| Formula | Space group | System | Functional | Remark | Result | measured |
|---|---|---|---|---|---|---|
| half-Heusler NbIrGe | F-43m, No. 216 | - | DD-r²SCANH | - | computed largest Eg near the Fermi energy 1.187 eV; computed occupied-unoccupied gap 1.187 eV | - |
| BaGa2O4 (barium gallate) | Ama2, No. 40 | neutral vacancy on the Ba sublattice (V_Ba), 42-site supercell | HSE06 | - | computed largest Eg near the Fermi energy 2.953 eV; computed occupied-unoccupied gap 1.879 eV; net spin magnetic moment per cell 2 Bohr magnetons; largest local magnetic moment (spin contribution) 0.788 Bohr magnetons | - |
| LiH2OCl | Pmma, No. 51 | - | DSH | - | computed largest Eg near the Fermi energy 8.981 eV; computed occupied-unoccupied gap 8.981 eV | - |
| ordered Zr0.5Ti0.5S2 | C2/m, No. 12 | Se-for-S substitution (Se_S) (next to 2 Ti and 1 Zr), 1/24 substitution | DD-PBE0 | - | computed largest Eg near the Fermi energy 0.777 eV; computed occupied-unoccupied gap 0.777 eV | - |
| PbCdI4 (lead cadmium iodide) | C2/m, No. 12 | In-for-Cd substitution (In_Cd), 1/6 substitution | DD-RSH-CAM | doubtful | computed largest Eg near the Fermi energy 1.039 eV; computed occupied-unoccupied gap 1.039 eV; net spin magnetic moment per cell 1 Bohr magnetons; largest local magnetic moment (spin contribution) 0.382 Bohr magnetons | - |
| LaAlTa2O8 (lanthanum aluminum tantalum oxide) | Cm, No. 8 | - | SCAN+rVV10 | - | computed largest Eg near the Fermi energy 3.791 eV; computed occupied-unoccupied gap 3.791 eV | - |
| MgPb3S3Se | P1, No. 1 | - | r²SCAN | - | computed largest Eg near the Fermi energy 1.085 eV; computed occupied-unoccupied gap 1.085 eV | - |
| Cd4Zn2S5Te | P1, No. 1 | N-for-S substitution (N_S) (site 5 of 5), 1/10 substitution | HSE06 | doubtful | computed largest Eg near the Fermi energy 1.025 eV | - |
| SrY2O4 | Fd-3m | - | LDA | - | computed largest Eg near the Fermi energy 3.642 eV; computed occupied-unoccupied gap 3.642 eV | SrY2O4 (Pnma): band gap = 6.1 eV (vacuum-ultraviolet reflectance) |
| ordered Mg0.5Zn0.5O | P4/nmm, No. 129 | Ga-for-Zn substitution (Ga_Zn), 1/8 substitution | HSE06 | - | computed largest Eg near the Fermi energy 3.121 eV; computed occupied-unoccupied gap 0.000 eV | Mg0.5Zn0.5O (alloy): band gap = 4.5 eV (film) |
| Ga2PbBr6 | R3 | - | r²SCAN-L | - | computed largest Eg near the Fermi energy 2.748 eV; computed occupied-unoccupied gap 2.748 eV | - |
| ordered Sc0.625In0.25Al0.125N | P2/m, No. 10 | neutral H in an interstitial position (H_i), 32-site supercell | AK13 | - | computed largest Eg near the Fermi energy 1.819 eV; computed occupied-unoccupied gap 0.000 eV | - |